Computed values

formula; symmetry; system; lab value; functional; volume [Å3/atom]
GeIn2S2Te2; Imm2; -; -; PET-OMat-S (machine-learned potential); 27.0
cubic CsO4Cl; F-43m; -; volume 21.01 Å³/atom (diffraction); revPBE; 23.2
diamond-cubic Ge; Fd-3m; -; volume 22.63 Å³/atom (298 K, diffraction); PBE; 24.2
Be3Mn5Co4O16; C2; -; -; PBE+U; 9.4
NiCdIn8; C222; -; -; PBEsol; 23.8
GaB2N2As; P3m1; -; -; PBEsol; 10.3
NbWCN; Pmm2; -; -; LDA; 10.3
WPt3SSe7; P3m1; -; -; rev-vdW-DF2; 20.9
VTaC2; P4/mmm; -; -; PW91; 10.3
SiGa; P6_3mc; -; -; PBEsol; 20.8
alpha-tantalum; -; -; volume 18.06 Å³/atom (diffraction); PBEsol; 17.7
HfSi4C3Ge2; P3m1; -; -; MACE-MPA-0 (machine-learned potential); 14.1
BaSrTi2O6; Fm-3m; +0.8% uniaxial strain along [001]; -; PBE; 12.7
Cs2PtAuO6; Fm-3m; at 5 GPa; -; PBE; 14.5
Mg2Cd2Se3Te; Cm; (001) biaxial strain, ε = -1.2%; -; PET-OMat-S (machine-learned potential); 29.7
Fe2PtCo; Pmmm; -; -; PBE; 12.8